compound	space group	system	theory	computed band gap [eV]	experimental value
hexagonal ZnTe	P6_3mc, no. 186	-	HSE06 hybrid DFT	2.28	ZnTe (P63mc): band gap = 2.3 eV (nanostructure, micro-photoluminescence of single nanowires at room temperature)
trigonal HfTiSe2Te2	P-3m1, no. 164	+1.5% uniaxial strain along [11-20]	optB88-vdW	0.00	-